formula; space group; case; experiment; method; remark; result
B2 CoGa; Pm-3m; Rh substituting for Ga, 1 in 16; -; vdW-DF2; doubtful: it includes the strain energy of another functional's geometry; substitution energy 0.2 eV
Ca3Ag2Zn intermetallic; P4/mmm, no. 123; (101) surface, 10.3 Å thin film; -; HSE06; doubtful: it includes the strain energy of another functional's geometry; surface energy 0.7 J/m2
Ca2Cu2Ga intermetallic; C2/c, no. 15; (010) surface, 11.1 Å thin film; -; HSEsol; -; calculated band gap 0.0 eV
Sr2Zn4InAl3 intermetallic; P-4m2, no. 115; neutral Sr_i center, 30-atom supercell; -; HISS; -; density of states within about 0.4 eV of the Fermi level 0.305 states/eV per atom
Au2AgSn intermetallic; P4/mmm, no. 123; Cd_Ag center, 1 out of 8; -; r2SCAN; -; density of states within about 0.4 eV of the Fermi level 0.287 states/eV per atom
MgSc2Sn intermetallic; P4/mmm, no. 123; Al_Sn center, 1 out of 8; -; GAM; -; density of states within about 0.4 eV of the Fermi level 0.964 states/eV per atom
SrPd3Au2 intermetallic; P6/mmm, no. 191; neutral Sr_i center, 36-atom cell, chemical potentials of the pure elements; -; PBEsol; -; formation energy -0.2 eV
cadmoselite (cadmium selenide); -; (10-10) surface, 3.7 Å thin film; CdSe (P63mc): electron affinity = 4.95 eV (approximate value); HSE06@PBE; -; electron affinity 3.6 eV
Pu2Pd2In; P4/mbm; (101) surface, 5.2 Å film; -; LDA; not the ground state; "density of states within about 0.2 eV of the Fermi level 3.784 states/eV per atom; spin polarisation near the Fermi level 87.84 %; largest spin moment on one atom 5.000 μB"
chromyl fluoride; P2_1/c, no. 14; Nb_Cr center, 1 out of 8; -; r2SCAN; -; "net spin moment of the cell 1 μB; largest spin moment on one atom 0.550 μB"
hcp Pd; P63/mmc; -; Pd (Fm-3m): volume = 14.75 Å³/atom (diffraction); r2SCAN; -; volume 15 Å³/atom
Ta3W2Mo intermetallic; P3m1, no. 156; -; -; PBEsol; -; "elastic constant C33 375.3 GPa; elastic constant C44 92.24 GPa; Poisson's ratio (Hill average) 0.356; longitudinal speed of sound in a polycrystal 4.648 km/s; transverse speed of sound in a polycrystal 2.197 km/s; elastic Debye temperature 289.5 K"
Ag3SF2; Immm; -; -; HSE06; -; density of states within about 0.2 eV of the Fermi level 0.232 states/eV per atom
magnesium zinc oxide MgZn4O5; Immm, no. 71; Cd_Zn center (site 1 of 2), 1 out of 20; -; optB88-vdW; doubtful: it includes the strain energy of another functional's geometry; substitution energy 1.0 eV
indium gallium antimonide In4Ga3Sb7; Imm2, no. 44; -; -; r2SCAN; -; "lattice constant a 4.507 Å; lattice constant b 4.507 Å; lattice constant c 44.70 Å"
CaCo4In6 intermetallic; I-42m, no. 121; (001) surface, 9.5 Å thin film; -; PBEsol; doubtful; spin polarisation near the Fermi level -37.30 %
plutonium dodecaboride(001) surface; Fm-3m, no. 225; 3.7 Å thin film; -; r2SCAN; -; "density of states within about 0.2 eV of the Fermi level 0.383 states/eV per atom; spin polarisation near the Fermi level 37.04 %; largest spin moment on one atom 4.910 μB"
barium strontium sulfide Ba2SrS3; Immm, no. 71; -; -; PBEsol; doubtful; mean electron effective mass 0.42 m_e
Pb5SnSe6; Amm2; sheet, 1 layer; -; rSCAN; doubtful; electron affinity 2.9 eV
tantalum tungsten molybdenum sulfide Ta2WMo2S10; Cm, no. 8; free-standing 2D crystal, 2 monolayers; -; rev-vdW-DF2; -; work function 6.0 eV
Ca4PtAu intermetallic; P4/mmm, no. 123; (101) surface, 16.2 Å thin film; -; LDA; doubtful: it includes the strain energy of another functional's geometry; surface energy 0.6 J/m2
B2 LaAg(110) surface; -; 8.0 Å thin film; -; MACE-MPA-0 (machine-learned potential); -; surface energy 0.7 J/m2
majindeite (Mg2Mo3O8); -; Zn_Mo center, 1 out of 6; -; LDA; doubtful: it includes the strain energy of another functional's geometry; substitution energy 2.2 eV
lithium iridium silicide Li2IrSi3; P6_3/mmc, no. 194; (10-10) surface, 4.3 Å thin film; -; HSE06; doubtful: it includes the strain energy of another functional's geometry; surface energy 1.0 J/m2
Sc2CoIn intermetallic; P4/mmm, no. 123; (110) surface, 4.5 Å thin film; -; PBEsol+DMFT; -; "largest lasting moment of a d shell in the paramagnet 0.214 μB; largest instantaneous moment of a d shell 1.477 μB; mass enhancement of the quasiparticles 1.133"
Y2SnC; P63/mmc; (11-20) surface, 5.4 Å film; -; r2SCAN; doubtful; density of states within about 0.2 eV of the Fermi level 0.413 states/eV per atom
barium calcium ruthenium oxide BaCaRu2O8; P-1, no. 2; N_O center (4-fold site), 1 out of 24; -; HSE06; -; "lattice constant a 5.399 Å; lattice constant c 22.61 Å; mean distance from the doped site to its nearest neighbour 1.639 Å; change in volume per atom 0.438 %"
scandium tin antimonide Sc5Sn2Sb; I4/mcm, no. 140; -; -; r2SCAN; -; density of states within about 0.4 eV of the Fermi level 1.060 states/eV per atom
magnesium rhodium nickel antimonide Mg2RhNiSb2; Ibam, no. 72; (010) surface, 6.2 Å thin film; -; HISS; -; work function 4.3 eV
TaNiGa; P31m; Ge substituting for Ga, 1 in 9; -; PBEsol; -; substitution energy 0.1 eV
calcium nickel oxide CaNiO3; R-3c, no. 167; -; -; PBEsol; -; "density of states within about 0.2 eV of the Fermi level 0.569 states/eV per atom; shear modulus (Hill average) 28.73 GPa; Young's modulus (Hill average) 81.77 GPa; elastic constant C11 283.9 GPa; elastic constant C12 164.8 GPa; elastic constant C13 114.3 GPa"
YAg9Bi2 intermetallic; P-1, no. 2; neutral V_Ag center (site 3 of 3), 36-atom supercell; -; r2SCAN; -; "mean outward shift of the defect site's first shell of neighbours -0.130 Å; largest shift of a host atom 0.315 Å"